Calculated properties

According to Boltzmann equation in r2SCAN, Mg1 O10 P2 Ti2 (P2_1/c) has a proportion of κ_L due to wave-like phonon tunnelling at room temperature (Boltzmann equation, r2SCAN) of 10.82 %, a κ_ph anisotropy ratio (max/min, 300 K, r2SCAN-BTE) of 1.22, a smallest eigenvalue of the κ_L tensor at room temperature (r2SCAN-BTE) of 5.41 W m⁻¹ K⁻¹, a mean relative spectral width of the phonon modes at room temperature from Boltzmann transport theory at the r²SCAN level of 1.67 %, a direction-averaged lattice contribution to the thermal conductivity at room temperature from Boltzmann transport theory at the r2SCAN level of 5.82 W m⁻¹ K⁻¹ and a direction-averaged κ_L (r2SCAN, 300 K, 20 nm grains) of 2.95 W m⁻¹ K⁻¹.
At the Boltzmann equation in r2SCAN+rVV10 level, paraelectric Sn2P2S6 shows a proportion of κ_L due to wave-like phonon tunnelling at room temperature (Boltzmann equation, r2SCAN) of 41.07 %, a κ_ph anisotropy ratio (max/min, 300 K, r2SCAN-BTE) of 1.35, a smallest eigenvalue of the κ_L tensor at room temperature (r2SCAN-BTE) of 0.44 W m⁻¹ K⁻¹, a mean relative spectral width of the phonon modes at room temperature from Boltzmann transport theory at the r²SCAN level of 7.45 % and a direction-averaged lattice contribution to the thermal conductivity at room temperature from Boltzmann transport theory at the r2SCAN level of 0.50 W m⁻¹ K⁻¹. When Sn2P2S6 (Pc) is measured, the thermal conductivity is 0.5 W/(m K) (single crystal, 298 K, component along Cartesian axis 1).
At the Boltzmann equation in r2SCAN level, ScTe2 (C2/m) shows a proportion of κ_L due to wave-like phonon tunnelling at room temperature (Boltzmann equation, r2SCAN) of 1.67 % and a mean relative phonon linewidth at room temperature (r2SCAN) of 1.6 %.
According to Boltzmann equation in r2SCAN+rVV10, Cl1 S1 V1 (C2/m) has a proportion of κ_L due to wave-like phonon tunnelling at room temperature (Boltzmann equation, r2SCAN) of 0.61 % and a mean relative spectral width of the phonon modes at room temperature from Boltzmann transport theory at the r²SCAN level of 0.95 %.
At the Boltzmann equation in r2SCAN level, K2 O7 Sn3 (Pnma) shows a proportion of κ_L due to wave-like phonon tunnelling at room temperature (Boltzmann equation, r2SCAN) of 6.20 % and a mean relative phonon linewidth at room temperature (r2SCAN) of 1.7 %.
At the Boltzmann equation in r2SCAN level, Al4 C2 S1 Se1 (I-4) shows a proportion of κ_L due to wave-like phonon tunnelling at room temperature (Boltzmann equation, r2SCAN) of 0.29 %, a κ_ph anisotropy ratio (max/min, 300 K, r2SCAN-BTE) of 1.07, a smallest eigenvalue of the κ_L tensor at room temperature (r2SCAN-BTE) of 32.61 W m⁻¹ K⁻¹, a mean relative spectral width of the phonon modes at room temperature from Boltzmann transport theory at the r²SCAN level of 0.35 % and a mean phonon thermal conductivity at room temperature calculated with the r2SCAN functional of 33.4 W m⁻¹ K⁻¹.
At the Boltzmann equation in r2SCAN level, Cd1 Cu2 S1 Si1 Te3 (Cm) shows a proportion of κ_L due to wave-like phonon tunnelling at room temperature (Boltzmann equation, r2SCAN) of 2.09 %, a κ_ph anisotropy ratio (max/min, 300 K, r2SCAN-BTE) of 1.32, a smallest eigenvalue of the κ_L tensor at room temperature (r2SCAN-BTE) of 3.06 W m⁻¹ K⁻¹, a mean relative spectral width of the phonon modes at room temperature from Boltzmann transport theory at the r²SCAN level of 2.20 % and a mean phonon thermal conductivity at room temperature calculated with the r2SCAN functional of 3.56 W m⁻¹ K⁻¹.
At the Boltzmann equation in r2SCAN+rVV10 level, Mg2Cd3TeS4 (I-4m2) shows a proportion of κ_L due to wave-like phonon tunnelling at room temperature (Boltzmann equation, r2SCAN) of 2.62 %, a κ_ph anisotropy ratio (max/min, 300 K, r2SCAN-BTE) of 2.73, a smallest eigenvalue of the κ_L tensor at room temperature (r2SCAN-BTE) of 1.84 W m⁻¹ K⁻¹, a mean relative spectral width of the phonon modes at room temperature from Boltzmann transport theory at the r²SCAN level of 2.05 % and a direction-averaged lattice contribution to the thermal conductivity at room temperature from Boltzmann transport theory at the r2SCAN level of 3.97 W m⁻¹ K⁻¹.
At the Boltzmann equation in r2SCAN level, Al1 O6 Sc3 (R-3) shows a proportion of κ_L due to wave-like phonon tunnelling at room temperature (Boltzmann equation, r2SCAN) of 4.49 %, a κ_ph anisotropy ratio (max/min, 300 K, r2SCAN-BTE) of 1.13, a smallest eigenvalue of the κ_L tensor at room temperature (r2SCAN-BTE) of 16.11 W m⁻¹ K⁻¹, a mean relative phonon linewidth at room temperature (r2SCAN) of 1.1 % and a direction-averaged lattice contribution to the thermal conductivity at room temperature from Boltzmann transport theory at the r2SCAN level of 17.51 W m⁻¹ K⁻¹.
At the Boltzmann equation in r2SCAN level, coesite (SiO2) shows a proportion of κ_L due to wave-like phonon tunnelling at room temperature (Boltzmann equation, r2SCAN) of 7.00 %, a κ_ph anisotropy ratio (max/min, 300 K, r2SCAN-BTE) of 1.67, a smallest eigenvalue of the κ_L tensor at room temperature (r2SCAN-BTE) of 6.96 W m⁻¹ K⁻¹, a mean relative phonon linewidth at room temperature (r2SCAN) of 1.2 % and a mean phonon thermal conductivity at room temperature calculated with the r2SCAN functional of 9.04 W m⁻¹ K⁻¹. Experiment gives SiO2 (amorphous, fused quartz glass) a thermal conductivity of 1.4 W/(m K).
According to Boltzmann equation in r2SCAN, β-NaFeO2-type LiGaSe2 has a proportion of κ_L due to wave-like phonon tunnelling at room temperature (Boltzmann equation, r2SCAN) of 1.32 %, a κ_ph anisotropy ratio (max/min, 300 K, r2SCAN-BTE) of 1.20, a smallest eigenvalue of the κ_L tensor at room temperature (r2SCAN-BTE) of 7.09 W m⁻¹ K⁻¹, a mean relative spectral width of the phonon modes at room temperature from Boltzmann transport theory at the r²SCAN level of 1.06 % and a mean phonon thermal conductivity at room temperature calculated with the r2SCAN functional of 7.68 W m⁻¹ K⁻¹.
According to Boltzmann equation in r2SCAN, chalcopyrite CuGaS2 has a proportion of κ_L due to wave-like phonon tunnelling at room temperature (Boltzmann equation, r2SCAN) of 1.51 %, a κ_ph anisotropy ratio (max/min, 300 K, r2SCAN-BTE) of 1.13, a smallest eigenvalue of the κ_L tensor at room temperature (r2SCAN-BTE) of 10.67 W m⁻¹ K⁻¹, a mean relative spectral width of the phonon modes at room temperature from Boltzmann transport theory at the r²SCAN level of 2.78 % and a direction-averaged lattice contribution to the thermal conductivity at room temperature from Boltzmann transport theory at the r2SCAN level of 11.14 W m⁻¹ K⁻¹. Experiment gives CuGaS2 (I-42d) a thermal conductivity of 9.3 W/(m K) (295 K).
According to Boltzmann equation in r2SCAN+rVV10, Ba2 S3 Zn1 (Pnma) has a proportion of κ_L due to wave-like phonon tunnelling at room temperature (Boltzmann equation, r2SCAN) of 7.10 %, a κ_ph anisotropy ratio (max/min, 300 K, r2SCAN-BTE) of 1.35, a minimum over directions of the lattice thermal conductivity (LTC) at room temperature using r²SCAN with a dispersion correction of 1.90 W m⁻¹ K⁻¹, a mean relative spectral width of the phonon modes at room temperature from Boltzmann transport theory at the r²SCAN level of 2.03 % and a direction-averaged lattice contribution to the thermal conductivity at room temperature from Boltzmann transport theory at the r2SCAN level of 2.21 W m⁻¹ K⁻¹.
According to Boltzmann equation in r2SCAN, As1 Cd2 Ge2 P3 (C2) has a proportion of κ_L due to wave-like phonon tunnelling at room temperature (Boltzmann equation, r2SCAN) of 0.51 %, a κ_ph anisotropy ratio (max/min, 300 K, r2SCAN-BTE) of 1.14, a smallest eigenvalue of the κ_L tensor at room temperature (r2SCAN-BTE) of 9.90 W m⁻¹ K⁻¹, a mean relative spectral width of the phonon modes at room temperature from Boltzmann transport theory at the r²SCAN level of 0.84 % and a mean phonon thermal conductivity at room temperature calculated with the r2SCAN functional of 10.5 W m⁻¹ K⁻¹.
At the Boltzmann equation in r2SCAN level, Al4 O7 Ra1 (Pnma) shows a proportion of κ_L due to wave-like phonon tunnelling at room temperature (Boltzmann equation, r2SCAN) of 26.34 % and a mean relative spectral width of the phonon modes at room temperature from Boltzmann transport theory at the r²SCAN level of 2.31 %.
According to Boltzmann equation in r2SCAN, half-Heusler ScRhTe has a proportion of κ_L due to wave-like phonon tunnelling at room temperature (Boltzmann equation, r2SCAN) of 0.26 %, a κ_ph anisotropy ratio (max/min, 300 K, r2SCAN-BTE) of 1.00, a smallest eigenvalue of the κ_L tensor at room temperature (r2SCAN-BTE) of 13.13 W m⁻¹ K⁻¹, a mean relative spectral width of the phonon modes at room temperature from Boltzmann transport theory at the r²SCAN level of 0.49 % and a mean phonon thermal conductivity at room temperature calculated with the r2SCAN functional of 13.13 W m⁻¹ K⁻¹.
According to Boltzmann equation in r2SCAN+rVV10, rock-salt PbTe (Fm-3m) has a proportion of κ_L due to wave-like phonon tunnelling at room temperature (Boltzmann equation, r2SCAN) of 5.00 %, a κ_ph anisotropy ratio (max/min, 300 K, r2SCAN-BTE) of 1.00, a smallest eigenvalue of the κ_L tensor at room temperature (r2SCAN-BTE) of 1.86 W m⁻¹ K⁻¹, a mean relative spectral width of the phonon modes at room temperature from Boltzmann transport theory at the r²SCAN level of 4.90 % and a direction-averaged lattice contribution to the thermal conductivity at room temperature from Boltzmann transport theory at the r2SCAN level of 1.86 W m⁻¹ K⁻¹. As measured, it has a thermal conductivity of 2.5 W/(m K) (300 K).
According to Boltzmann equation in r2SCAN, Ga2 Ru1 (Fddd) has a proportion of κ_L due to wave-like phonon tunnelling at room temperature (Boltzmann equation, r2SCAN) of 3.44 %, a κ_ph anisotropy ratio (max/min, 300 K, r2SCAN-BTE) of 1.74, a smallest eigenvalue of the κ_L tensor at room temperature (r2SCAN-BTE) of 5.96 W m⁻¹ K⁻¹, a mean relative spectral width of the phonon modes at room temperature from Boltzmann transport theory at the r²SCAN level of 1.14 % and a mean phonon thermal conductivity at room temperature calculated with the r2SCAN functional of 7.54 W m⁻¹ K⁻¹. In the lab, it shows a thermal conductivity of 7 W/(m K) (polycrystal, 95% dense, 295 K, laser flash).
According to Boltzmann equation in r2SCAN, Ba2 Ga2 O5 (Pbca) has a proportion of κ_L due to wave-like phonon tunnelling at room temperature (Boltzmann equation, r2SCAN) of 25.39 % and a mean relative phonon linewidth at room temperature (r2SCAN) of 2.7 %.
According to Boltzmann equation in r2SCAN, Mg1 O4 Ru1 (P2/c) has a proportion of κ_L due to wave-like phonon tunnelling at room temperature (Boltzmann equation, r2SCAN) of 4.56 % and a mean relative spectral width of the phonon modes at room temperature from Boltzmann transport theory at the r²SCAN level of 1.91 %.
According to Boltzmann equation in r2SCAN+rVV10, Al1 Na1 S4 Zn2 (I-42m) has a proportion of κ_L due to wave-like phonon tunnelling at room temperature (Boltzmann equation, r2SCAN) of 3.22 %, a κ_ph anisotropy ratio (max/min, 300 K, r2SCAN-BTE) of 1.18, a smallest eigenvalue of the κ_L tensor at room temperature (r2SCAN-BTE) of 4.98 W m⁻¹ K⁻¹, a mean relative spectral width of the phonon modes at room temperature from Boltzmann transport theory at the r²SCAN level of 1.85 % and a direction-averaged lattice thermal conductivity κ_L at room temperature from dispersion-corrected r2SCAN of 5.57 W m⁻¹ K⁻¹.
At the Boltzmann equation in r2SCAN+rVV10 level, CsYTe4 (P4/nbm) shows a proportion of κ_L due to wave-like phonon tunnelling at room temperature (Boltzmann equation, r2SCAN) of 8.45 %, a κ_ph anisotropy ratio (max/min, 300 K, r2SCAN-BTE) of 2.32, a smallest eigenvalue of the κ_L tensor at room temperature (r2SCAN-BTE) of 0.62 W m⁻¹ K⁻¹, a mean relative spectral width of the phonon modes at room temperature from Boltzmann transport theory at the r²SCAN level of 2.46 % and a direction-averaged lattice thermal conductivity κ_L at room temperature from dispersion-corrected r2SCAN of 1.17 W m⁻¹ K⁻¹.
According to Boltzmann equation in r2SCAN, SrNb2O6 (P21/c) has a proportion of κ_L due to wave-like phonon tunnelling at room temperature (Boltzmann equation, r2SCAN) of 14.54 %, a κ_ph anisotropy ratio (max/min, 300 K, r2SCAN-BTE) of 1.37, a lowest directional κ_L at room temperature (r2SCAN) of 3.65 W m⁻¹ K⁻¹, a mean relative spectral width of the phonon modes at room temperature from Boltzmann transport theory at the r²SCAN level of 2.22 % and a direction-averaged lattice contribution to the thermal conductivity at room temperature from Boltzmann transport theory at the r2SCAN level of 4.09 W m⁻¹ K⁻¹.
At the Boltzmann equation in r2SCAN level, Ca1 N6 (Fddd) shows a proportion of κ_L due to wave-like phonon tunnelling at room temperature (Boltzmann equation, r2SCAN) of 23.00 %, a κ_ph anisotropy ratio (max/min, 300 K, r2SCAN-BTE) of 1.63, a smallest eigenvalue of the κ_L tensor at room temperature (r2SCAN-BTE) of 1.77 W m⁻¹ K⁻¹, a mean relative spectral width of the phonon modes at room temperature from Boltzmann transport theory at the r²SCAN level of 4.60 % and a mean phonon thermal conductivity at room temperature calculated with the r2SCAN functional of 2.46 W m⁻¹ K⁻¹.
According to Boltzmann equation in r2SCAN+rVV10, Bi10 Te3 (R-3m) has a proportion of κ_L due to wave-like phonon tunnelling at room temperature (Boltzmann equation, r2SCAN) of 8.63 % and a mean relative spectral width of the phonon modes at room temperature from Boltzmann transport theory at the r²SCAN level of 1.41 %.
At the Boltzmann equation in r2SCAN level, Li5TaO5 (C2/m) shows a proportion of κ_L due to wave-like phonon tunnelling at room temperature (Boltzmann equation, r2SCAN) of 12.62 %, a ratio of the largest to the smallest principal lattice thermal conductivity at room temperature calculated with r2SCAN of 2.14, a lowest directional κ_L at room temperature (r2SCAN) of 3.66 W m⁻¹ K⁻¹, a mean relative phonon linewidth at room temperature (r2SCAN) of 4.7 % and a direction-averaged lattice contribution to the thermal conductivity at room temperature from Boltzmann transport theory at the r2SCAN level of 5.11 W m⁻¹ K⁻¹.
According to Boltzmann equation in r2SCAN+rVV10, Mg3CdO4 (Pmn21) has a proportion of κ_L due to wave-like phonon tunnelling at room temperature (Boltzmann equation, r2SCAN) of 1.37 %, a κ_ph anisotropy ratio (max/min, 300 K, r2SCAN-BTE) of 1.35, a smallest eigenvalue of the κ_L tensor at room temperature (r2SCAN-BTE) of 18.21 W m⁻¹ K⁻¹, a mean relative spectral width of the phonon modes at room temperature from Boltzmann transport theory at the r²SCAN level of 0.74 % and a direction-averaged lattice contribution to the thermal conductivity at room temperature from Boltzmann transport theory at the r2SCAN level of 20.87 W m⁻¹ K⁻¹.
According to Boltzmann equation in r2SCAN, CaV2O6 (C2/m) has a proportion of κ_L due to wave-like phonon tunnelling at room temperature (Boltzmann equation, r2SCAN) of 10.70 %, a κ_ph anisotropy ratio (max/min, 300 K, r2SCAN-BTE) of 3.55, a lowest directional κ_L at room temperature (r2SCAN) of 1.91 W m⁻¹ K⁻¹, a mean relative spectral width of the phonon modes at room temperature from Boltzmann transport theory at the r²SCAN level of 3.77 % and a direction-averaged lattice contribution to the thermal conductivity at room temperature from Boltzmann transport theory at the r2SCAN level of 4.08 W m⁻¹ K⁻¹.
At the Boltzmann equation in r2SCAN+D4 level, Ga1 S1 (R-3m) shows a proportion of κ_L due to wave-like phonon tunnelling at room temperature (Boltzmann equation, r2SCAN) of 0.21 %, a direction-averaged lattice contribution to the thermal conductivity at room temperature from Boltzmann transport theory at the r2SCAN level of 23.60 W m⁻¹ K⁻¹, an average frequency-normalised phonon broadening at room temperature from r2SCAN including dispersion interactions of 0.5 %, a smallest eigenvalue of the κ_L tensor at room temperature (r2SCAN-BTE) of 2.73 W m⁻¹ K⁻¹ and a r2SCAN+rVV10 anisotropy ratio (max/min) of the lattice thermal conductivity at room temperature of 12.5. In experiments on Ga1 S1 (P63/mmc), the thermal conductivity is 10 W/(m K) (single crystal, in the basal plane, 295 K, steady-state heat flow).
According to Boltzmann equation in r2SCAN, Gd1 O3 Sc1 (Pnma) has a proportion of κ_L due to wave-like phonon tunnelling at room temperature (Boltzmann equation, r2SCAN) of 10.83 % and a mean relative spectral width of the phonon modes at room temperature from Boltzmann transport theory at the r²SCAN level of 2.90 %.
At the Boltzmann equation in r2SCAN level, Hf3 O8 Sn1 (P2) shows a proportion of κ_L due to wave-like phonon tunnelling at room temperature (Boltzmann equation, r2SCAN) of 2.68 %, a κ_ph anisotropy ratio (max/min, 300 K, r2SCAN-BTE) of 1.55, a smallest eigenvalue of the κ_L tensor at room temperature (r2SCAN-BTE) of 8.49 W m⁻¹ K⁻¹, a mean relative spectral width of the phonon modes at room temperature from Boltzmann transport theory at the r²SCAN level of 1.28 %, a direction-averaged lattice contribution to the thermal conductivity at room temperature from Boltzmann transport theory at the r2SCAN level of 11.41 W m⁻¹ K⁻¹ and a direction-averaged κ_L (r2SCAN, 300 K, 20 nm grains) of 4.23 W m⁻¹ K⁻¹.
At the Boltzmann equation in r2SCAN level, Na2 O3 Zn2 (P2_1/c) shows a proportion of κ_L due to wave-like phonon tunnelling at room temperature (Boltzmann equation, r2SCAN) of 25.10 %, a κ_ph anisotropy ratio (max/min, 300 K, r2SCAN-BTE) of 1.38, a smallest eigenvalue of the κ_L tensor at room temperature (r2SCAN-BTE) of 1.88 W m⁻¹ K⁻¹, a mean relative phonon linewidth at room temperature (r2SCAN) of 5.6 % and a mean phonon thermal conductivity at room temperature calculated with the r2SCAN functional of 2.15 W m⁻¹ K⁻¹.